MoPt(1 0 1) surface (P4/mmm, no. 123), 9.0 Å film by LDA (VWN) => calculated electronic band gap 0.00 eV
Ag₂SiAs₂ (I4̄2d, no. 122) by vdW-DF3-opt2 => calculated electronic band gap 0.00 eV
LiCaBi(1 0 0) surface (Pnma, no. 62), 11.5 Å film by HSE12s => calculated electronic band gap 0.88 eV
BaBi₂O₄ (R3̄m, no. 166) by HISS => calculated electronic band gap 3.54 eV
ordered Ga₀.₇Al₀.₃ (C2/m, no. 12) by HSE => calculated electronic band gap 0.00 eV
ordered PbSe₀.₅Te₀.₅ (P2/m, no. 10) by HSE => calculated electronic band gap 0.83 eV; vs measured: PbSe0.5Te0.5 (alloy, Fm-3m): band gap 0.3 eV (300 K, optical gap)
NiSbAs (Pmn21), (010) surface, 9.8 Å film by HSE => calculated electronic band gap 0.00 eV
Pb₃SnS₄(0 1 0) surface (P2₁/m, no. 11), 8.3 Å film by HSE => calculated electronic band gap 1.99 eV
Y₂InSn₂(1 0 0) surface (P4/mbm, no. 127), 15.4 Å film by LDA => calculated electronic band gap 0.00 eV
Zr3RhN (Cmcm) by HSE => calculated electronic band gap 0.00 eV
CoPtCuAl₅, (110)-oriented film, about 8 Å thick, with In for the outermost Al by MS-PBEl => calculated electronic band gap 0.00 eV
TiCu3O4 (Cm) by HSE => calculated electronic band gap 0.00 eV; vs measured: TiCu3O4 (phase not stated): optical gap 2.15 eV ((Ahν)^1/2 plot, UV-Vis DRS Tauc plot)
Y2BiTe (R-3m), (11-20) surface, 4.4 Å film by r²SCAN => calculated electronic band gap 0.00 eV
Au₄Zn(0001) surface (R3̄m, no. 166), 11.4 Å film by HSE => calculated electronic band gap 0.00 eV
Ca₂BiAs(1 1 0) surface (P4/mmm, no. 123), 10.0 Å film by HSEsol => calculated electronic band gap 0.00 eV
In4Sb4Se3S (Cm) by HSE06+D3 => calculated electronic band gap 1.45 eV
ZrS₂Br₂ (C2/m, no. 12) by HSE06+D3 => calculated electronic band gap 2.40 eV
V3Mo (Cmcm), (010) surface, 16.8 Å film by r2SCAN+SOC => calculated electronic band gap 0.00 eV
Pd₃AgCu₃AuIn₄ (P3m1, no. 156) by AM05 => calculated electronic band gap 0.00 eV
Sn₂Ge₃C (Imm2, no. 44) by PBEsol+D3 => calculated electronic band gap 0.00 eV
MnNi₃Se₄ (P4̄3m, no. 215) by LDA => calculated electronic band gap 0.00 eV
Ba₂MgAsSb, (100)-oriented film, about 10 Å thick (on the ordered crystal's own axes), with Sr for the outermost Ba by HSE12s => calculated electronic band gap 1.21 eV
LaRu2Sb2, (101) film, about 8 Å thick (on the ordered crystal's own axes), with Bi for the outermost Sb by HSE => calculated electronic band gap 0.00 eV
BaLa₂SnO₆ (P2₁/c, no. 14) by GGA-PBEsol => calculated electronic band gap 3.49 eV
MoReS4 (Pc), sheet, 1 layer by TM => calculated electronic band gap 0.00 eV
HfPt₂S₆ (R3̄, no. 148), free-standing 2D crystal, 2 layers by rVV10 => calculated electronic band gap 1.30 eV
Pd₂Ag₇ (P6̄2m, no. 189) by vdW-DF3-opt1 => calculated electronic band gap 0.00 eV
TiTa₂Ge₂ (P4/mbm, no. 127) by HSEsol => calculated electronic band gap 0.00 eV
ordered Cd₀.₂Zn₀.₈O(1 0 0) surface (I4̄, no. 82), 3.7 Å film by optPBE-vdW => calculated electronic band gap 1.23 eV
PtSnSe (Pca2₁, no. 29) by optB88-vdW => calculated electronic band gap 0.33 eV
BaRh₂In₅(0 1 0) surface (Immm, no. 71), 15.6 Å film by r²SCAN => calculated electronic band gap 0.00 eV
WN (I41md) by HSE => calculated electronic band gap 0.00 eV